DFT results

FeAs in #109
functional: r2SCAN+rVV10
density of states within about 0.2 eV of the Fermi energy: 0.758 states/eV per atom
mean carrier speed at the Fermi energy: 3.145 10⁵ m/s
degree of spin polarisation around EF: -36.46 %
largest on-site spin moment: 2.459 μB
observed: FeAs (MnP type, Pnma): ordered moment 0.51 μB (for Fe, double helix)

Pb3Cd2Te5 in #166
functional: DFT-HSE06
computed smallest direct gap: 1.274 eV

LaRu2FeO6 in R3
functional: LDA+U
remark: doubtful
magnetic moment: 0.3 μB per atom

famatinite-type Cu3SbSe4
functional: rSCAN
density of states within about 0.2 eV of the Fermi energy: 0.254 states/eV per atom

Ba2ScAuO6 in #225
functional: DFT-HSE06
computed smallest direct gap: 2.896 eV

Cd2Zn8Se3STe6 in #6
functional: Stillinger-Weber (force field)
bulk elastic modulus: 66 GPa

Mg3Nb2O8 in #12
functional: DFT-PBEsol
total (electronic + ionic) dielectric constant: 9

Al4SnSiTe2 in I-4, on the lattice of Al4SnSiSe2
functional: DFT-HSE06
computed smallest direct gap: 1.378 eV
hole effective mass (harmonic mean over directions): 0.254 m0

NiMo8 in I4/mmm
functional: PET-OMat-S (machine-learned potential)
V/N: 15 Å³ per atom

Sc8Ge4TeSe3 in #166, lattice parameters set to Sc8Si4TeSe3 values
functional: AM05
density of states within about 0.4 eV of the Fermi energy: 0.271 states/eV per atom

FeNi2Ga in #123, pressurized to 7.5 GPa
functional: DFT-r2SCAN
remark: doubtful
orbital part of the moment on the most strongly magnetic element: 0.047 μB

VO in #129
functional: OFR2
V/N: 9 Å³ per atom
observed: VO (Fm-3m): volume 8.74 Å³/atom (diffraction)

Ge3Si5 in #25
functional: GFN1-xTB (tight binding)
V/N: 23 Å³ per atom

NaLiBeGeSe4 in #82, uniaxial [001] strain of +1%
functional: DFT-r2SCAN
V/N: 23 Å³ per atom

ScSbSe3, sheet, ε_biax = +1.6% in plane
functional: DFT-HSE06
remark: doubtful
ionisation energy: 6.7 eV

Au5BiO5 in C2/m
functional: mBEEF
density of states within about 0.4 eV of the Fermi energy: 0.333 states/eV per atom